First-principles data

At the MACE-MPA-0 (machine-learned potential) level, Ni2Cu5 (space group C2/m) shows a Hill-averaged shear modulus GH of 57.66 GPa and a modulus of elasticity (Hill average) of 152.9 GPa. According to DFT-PBEsol, the (11-20) surface plane of HfMoN2 (space group P-6m2) (5.9-Å-thick slab) has an average distance from each atom to its closest neighbor of 2.074 angstrom, a slab thickness between the outermost nuclei of 4.531 angstrom and a shortest interatomic distance of 1.997 angstrom. According to PBE+D3, a freestanding sheet of epsilon-indium monoselenide (space group P-6m2) (1L) has a calculated electronic band gap of 1.54 eV. Measurements on InSe (P-6m2) find an optical gap of 1.9 eV (film, 2 layers, 300 K, photoluminescence). At the PBE+D3(BJ) level, a freestanding sheet of SnSTe (space group P3m1) (4 layers thick) shows a cleavage energy of 0.36 J/m2. According to DFT-PBEsol, AuAg (space group P-6m2) has an a of 2.866 angstrom, a c-axis lattice parameter of 4.730 angstrom, a D_calc of 15.05 g/cm3, an average distance from each atom to its closest neighbor of 2.866 angstrom and a shortest interatomic distance of 2.866 angstrom. At the r2SCAN+D3(BJ) level, neutral V_O (next to 1 In and 2 Ta) in wolframite-type indium tantalate (relative to the pure elements, supercell of 24 atoms) shows an E_f of 4.99 eV. At the DFT-PBEsol level, Cu_Mg in magnesia (1 out of 16) shows a M_tot per cell of 0.999 Bohr magnetons and a largest local spin magnetic moment μ_spin of 0.602 Bohr magnetons. At the DFT (LDA) level, the (1 1 1) surface plane of fluorite-type cobalt disilicide (15.3-Å-thick slab) shows an average distance from each atom to its closest neighbor of 2.277 angstrom, a slab thickness between the outermost nuclei of 13.57 angstrom and a shortest interatomic distance of 2.260 angstrom.